formula; symmetry; case; experimental value; method; result
KSb5S8; Pc; on the r2SCAN+rVV10 structure; optical gap 1.82 eV (crystalline); r2SCAN0; calculated least direct gap 3.02 eV
Bi2O2Se; I4/mmm, No. 139; with r2SCAN cell and atomic positions; -; CAM-B3LYP; calculated least direct gap 4.63 eV
K4Si23; Pm-3n; -; -; rev-vdW-DF2; energy of formation -0.04 eV/atom
Fe7C3; Pnma; -; Fe7C3 (phase not stated): bulk modulus 201 GPa (ferromagnetic, K' fixed at 4, powder X-ray diffraction); PBEsol, Reuss's bound at 300 K, on the crystal relaxed again in that; bulk modulus 254 GPa
CaI2; P-3m1, No. 164; -; -; vdW-DF-cx; volume 39.7 Å³/atom
Cs-I; -; -; bulk modulus 2.1 GPa (corrected to 0 K and for zero-point phonon effects); HSE06+D3; bulk modulus 2 GPa
rhombohedral Bi2Se3; R-3m; -; bulk modulus 32.9 GPa (powder, equation-of-state fit); r2SCAN0; bulk modulus 26 GPa
Mo2BC; Cmcm, No. 63; -; -; PBE0; energy of formation -0.28 eV/atom